hexagonal V5Hg3B in No. 193 was studied in DFT (PBE), where its formation energy equals 0.22 eV per atom. rhombohedral HfTaV4 in No. 166 ((11-20) plane strained biaxially by -4.5%) was studied in DFT (PBE), where its lattice constant c equals 24.27 Å, its density equals 10.18 g/cm³, its mean distance to the nearest neighbour equals 2.581 Å, its shortest distance from V to its first shell of neighbours equals 2.416 Å, its longest distance from V to its first shell of neighbours equals 3.109 Å and its strain normal to the (11-20) plane equals 6.223 %. Within rev-vdW-DF2, hexagonal TaMoS2Se2 in No. 187 ((0001) plane strained biaxially by +2.4%) is found to have a lowest optical phonon at the zone centre (negative if imaginary) of 13.92 cm⁻¹. Measurements on unstrained Ti2N (I41/amd) find a volume of 12.58 Å³/atom (diffraction). δ′-dititanium nitride ((001) plane strained biaxially by +1.5%) was studied in PET-OMAD-S (machine-learned potential), where its volume equals 12.5 Å³ per atom. Within PET-OMat-S (machine-learned potential), hexagonal CoCu in No. 187 is found to have a volume of 11.3 Å³ per atom. Within r2SCAN meta-GGA, In3Sb in Pmm2 (-1.2% biaxial strain in the (100) plane) is found to have a mean in-plane stress, positive in tension of -0.814 GPa. Within HSE06@PBE, trigonal WMo3Se2Te6 in No. 156 ((0001) plane strained biaxially by +2.4%) (remark: doubtful: the step to a band edge, which was taken from another method's bands, may not hold here) is found to have a computed smallest direct gap of 0.678 eV. orthorhombic Cd3Se2Te in No. 36 (under uniaxial strain of -1.2% in the [100] direction) was studied in bond-order (force field), where its energy relative to the unstrained cell equals 0.314 meV/atom and its uniaxial stress, positive in tension equals -0.376 GPa.